Simulation summary

RuPd2NiGe2 in P-4m2, +1% biaxial strain parallel to (001)
functional: DFT (PBEsol)
calculated E_gap: 0.00 eV

BaSrZrTiO6 in F-43m, at 5 GPa
functional: DFT (PBEsol)
unit-cell edge length a: 8.025 Å
ρ: 5.913 g/cc
mean distance to the closest neighbouring atom: 2.137 Å
average Zr-site bond length (6 nearest neighbors): 2.065 Å

Cu2InGaO4 in C2/m
functional: DFT-LDA
calculated E_gap: 0.54 eV

NaAgTa2O6 in R3, at 2 gigapascals
functional: HSE06@PBE
calculated E_gap: 3.94 eV

RbLaS2 in R-3m, -2% biaxial strain parallel to (0001)
functional: PET-OMat-S (machine-learned potential)
V/N: 30.3 Å³ per atom
experiment: unstrained RbLaS2 (R-3m): volume = 30.54 Å³/atom (293 K, diffraction)

CuAl5S8 in F-43m
functional: DFT (PBE)
remark: without LO-TO splitting
ω_max(Γ): 445 1/cm

Al4P2AsSb in Pmm2, -3% biaxial strain parallel to (010)
functional: PBE+D3(BJ)
elastic strain energy: 19.30 meV atom⁻¹
mean in-plane stress (negative in compression): -4.568 GPa

Hf2CN in Cm
functional: DFT (PBE)
ρ: 13.03 g/cc
mean distance to the closest neighbouring atom: 2.286 Å
unit-cell edge length a: 16.70 Å
unit-cell parameter b: 3.219 Å
c-axis length: 5.446 Å
conventional unit cell angle β: 90.03 deg